First-principles data

Formula, Space group, Case, Functional, Atomic volume [Å³/atom], lab value
trigonal PdNa2C2, P-3m1, pressure: 10 GPa, rSCAN, 14.9, -
BiSeI, Pnma, -0.8% uniaxial strain along [010], PBE+D3(BJ), 31.8, "unstrained BiSeI (Pnma): volume 32.34 Å³/atom (293 K, diffraction)"
cubic TiSrO3, -, biaxially strained by -2% in the (111) plane, GGA-PBEsol, 11.5, unstrained TiSrO3 (Pm-3m): volume 11.91 Å³/atom (diffraction)
Ni3In2Bi2, C2/m, +1.5% biaxial strain in the (100) plane, r²SCAN, 19.8, -
tetragonal FeMnCa2Si2, P-4m2, -, SevenNet-0 (machine-learned potential), 19.5, -
trigonal Al3ScB2N6, P3m1, pressure: 16 GPa, GGA-PBE, 9.1, -
tetragonal Cu2SrO2, I4_1/amd, biaxially strained by +2% in the (110) plane, GGA-PBE, 15.4, -
monoclinic CoFe4Mn3, C2/m, "ε_[100] = -2%, uniaxial", MEAM (force field), 11.7, -
tetragonal PbNa2NP, P4/mmm, -, GGA-PBE, 19.8, -
orthorhombic Sc2AlN3, Immm, pressure: 6 GPa, MACE-MPA-0 (machine-learned potential), 10.2, -
trigonal ZnHgSTe, P3m1, pressure: 3 GPa, SevenNet-0 (machine-learned potential), 26.3, -
orthorhombic AuLa, Cmcm, -, GGA-PBEsol, 26.6, -
BaZrAu4Al4, P4mm, at 4 GPa, MACE-MPA-0 (machine-learned potential), 19.9, -
orthorhombic NbTaAs2, Imm2, biaxially strained by +0.8% in the (100) plane, MACE-MPA-0+D3(BJ) (machine-learned potential), 17.1, -
GaAl3O6, R3, -, PET-MAD-S 1.6 (machine-learned potential), 8.8, -
defect chalcopyrite CdIn2Te4, I-4, -, SevenNet-l3i5+D3(BJ) (machine-learned potential), 34.7, volume 34.10 Å³/atom (diffraction)
orthorhombic In2PbO4, Ama2, -, PET-MAD-S 1.6 (machine-learned potential), 18.3, -
monoclinic SnVS4, C2/m, "ε_[001] = +1.6%, uniaxial", LDA, 18.7, -
hexagonal Ag6BSi2, P-62m, -, GGA-PBE, 16.0, -
CrFeAl2Ge2, P-4m2, -, GGA-PBEsol, 14.5, -
Ta2NbBiO10, Amm2, -, PET-MAD-S 1.6 (machine-learned potential), 17.6, -
orthorhombic NbMo3C3Si, Immm, -, PET-OMAD-S (machine-learned potential), 11.8, -
orthorhombic Ta2Nb2CN3, Cmmm, -, GGA-PBEsol, 10.7, -
Co2Pd, Immm, -3% biaxial strain in the (001) plane, GGA-PBEsol, 11.6, -
cubic InSc3N4, Pm-3m, pressure: 20 GPa, WC, 10.7, -
monoclinic Ti2BiNaO6, C2/m, -, GGA-PBE, 15.8, -
trigonal GaIn3Te2Se2, P3m1, -, PBE+D3(BJ), 30.9, -
YTiGe, P4/nmm, -, MACE-MPA-0 (machine-learned potential), 20.9, volume 20.85 Å³/atom (diffraction)
rhombohedral Pb2SeTe, R-3m, -, SevenNet-l3i5 (machine-learned potential), 32.7, -
cubic SiGeC4P8, P-43m, -, GGA-PBE, 56.5, -
monoclinic Cd2SeSO8, Pm, biaxially strained by +1% in the (001) plane, GGA-PBE, 13.9, -
monoclinic Sb4Se3Te3, C2/m, -, MACE-MPA-0+D3(BJ) (machine-learned potential), 29.3, -